r2SCAN meta-GGA predicts that Bi2Ge2O7 (space group Fd-3m) has a formation energy of -1.53 eV per atom.
r2SCAN+U predicts that AgV2O6 (silver vanadium oxide) (space group P-1) has a bulk modulus of 99 GPa.
r2SCAN meta-GGA predicts that MnNi2CdSn (space group P3m1) has a bulk modulus of 111 GPa.
r2SCAN meta-GGA gives K2Mg4TiF14 (potassium magnesium titanium fluoride) (space group C2/m) a formation energy of -3.69 eV per atom.
r2SCAN meta-GGA gives ZrFeSb (space group F-43m) a bulk modulus of 115 GPa.
r2SCAN meta-GGA predicts that NiBi intermetallic (space group Cmcm) has a formation energy of 0.14 eV per atom. Experimentally, NiBi (P63/mmc) has a formation enthalpy of -7.41 kJ/mol (at 298 K, by solution calorimetry).
r2SCAN meta-GGA gives Mo6Sc2CuBiO24 (space group P21) a density of 3.91 g/cm³, an energy above competing phases of 31 meV/atom and a cohesive energy of 5.61 eV/atom.
DFT (PBEsol) predicts that Pd16BeBi7 intermetallic (space group P-1) has a bulk modulus of 127 GPa.
r2SCAN meta-GGA predicts that the (0001) surface of BiZnO3 (bismuth zinc oxide) (space group R3) (remark: may be polar) has a surface energy of 0.56 J/m².
r2SCAN meta-GGA predicts that Ti8C7N (space group P4332) has a net magnetic moment of 0.00 μB per atom.
BEEF-vdW predicts that UO6S (space group P21/c) (compare: structure) (remark: relaxed again to a volume 12% larger than its try's) has a formation energy in BEEF-vdW of -2.155 eV per atom, a spread of the formation energy over BEEF-vdW's ensemble of 0.175 eV per atom, a spread of the energy above the lower structure in its try's report of 6 meV per atom and a share of the ensemble in which it lies below the lower structure in its try's report of 0.00 %. As measured, it has a formation enthalpy of -1845.1 kJ/mol, or -2.3904 eV/atom (β, 298.15 K, solution calorimetry).
DD-r2SCANH with spin-orbit coupling predicts that ZnGeWO6 (space group P312) has a calculated band gap of 4.39 eV.
r2SCAN meta-GGA gives the (001) surface of LuCoSi (lutetium cobalt silicide) (space group P4/nmm) (remark: on (001), next to Lu and Si) a barrier to splitting adsorbed N2 in r2SCAN of 0.41 eV and an energy of N2's fragments side by side in r2SCAN of -2.84 eV.
r2SCAN meta-GGA predicts that Mg6Ti9N16 (magnesium titanium nitride) (space group C2/m) has a formation energy of -1.56 eV per atom.
r2SCAN meta-GGA predicts that the (211) surface of HfZrO4 (hafnium zirconium oxide) (space group P212121) has a surface energy of 1.33 J/m².
HSE06 hybrid DFT gives BiSe (bismuth selenide) (space group I4/mmm) a calculated band gap of 0.00 eV.
r2SCAN meta-GGA gives Ga7GeTcSi7O28 (space group P1) a density of 4.38 g/cm³, an energy above competing phases of 74 meV/atom and a cohesive energy of 5.64 eV/atom.
r2SCAN meta-GGA predicts that orthorhombic Cu2BaSe2 has a density of 6.47 g/cm³, an energy above competing phases of 1 meV/atom and a cohesive energy of 4.03 eV/atom.
r2SCAN meta-GGA gives BaSrTh2Sc4Pt2Ge2N2 (space group P4/nmm) a surface energy of the lowest termination of the easiest face of 0.23 J/m² and a work function of the lowest termination of the easiest face of 1.74 eV.
r2SCAN, with faces that a learned potential relaxed and DFT didn't gives Fe2GaB2 (iron gallium boride) (space group Cmmm) a formation energy of a 5 nm particle, from slabs that a learned potential relaxed and DFT didn't of 0.010 eV per atom.
r2SCAN meta-GGA predicts that the (110) surface of HgCd3Ta4O14 (mercury cadmium tantalum oxide) (space group Pmna) has a surface energy of 1.41 J/m².
r2SCAN+rVV10 gives In4CuSbF20(001) (space group P-1) a semilocal ionisation energy of 11.22 eV and a semilocal electron affinity of 10.04 eV.
r2SCAN meta-GGA gives the (0001) surface of Co7Ni2 intermetallic (space group P-31m) a surface energy of 2.21 J/m².
DD-r2SCANH with spin-orbit coupling gives Ag24OS7Br8 (space group P-1) a calculated band gap of 1.36 eV.
r2SCAN+D4 gives HgF2 (mercury fluoride) (space group P-3m1) a bulk modulus of 43 GPa. Experimentally, HgF2 (Fm-3m) has a bulk modulus of 94.4 GPa (powder, high-pressure X-ray diffraction).
r2SCAN meta-GGA predicts that the (010) surface of VS (vanadium sulfide) (space group P63/mmc) (remark: on (010), next to V) has an energy of H2's fragments side by side in r2SCAN of -0.59 eV.
r2SCAN meta-GGA predicts that CaCrB4 (calcium chromium boride) (space group Cmmm) has a density of 3.75 g/cm³, an energy above competing phases of -5 meV/atom and a cohesive energy of 5.49 eV/atom.
r2SCAN meta-GGA predicts that Y3Si2 (yttrium silicide) (space group Cmmm) (element: Si) has a surface energy of the lowest termination of the easiest face of 0.85 J/m², a work function of the lowest termination of the easiest face of 2.31 eV and a share of Si in the easiest face as seen from above of 47 %.
r2SCAN meta-GGA predicts that NaAuIn4 intermetallic (space group Cmcm) has a shear modulus of 20 GPa and a Young's modulus of 52 GPa.
r2SCAN meta-GGA predicts that WNi5Cu3 intermetallic (space group Pmm2) has a formation energy of 0.01 eV per atom.
r2SCAN+rVV10 predicts that RbYThTiO6 (space group P4/nmm) has a volume of 14.3 Å³ per atom.
r2SCAN+rVV10 predicts that PbLu4Se3 (space group I4/mmm) has a volume of 23.7 Å³ per atom.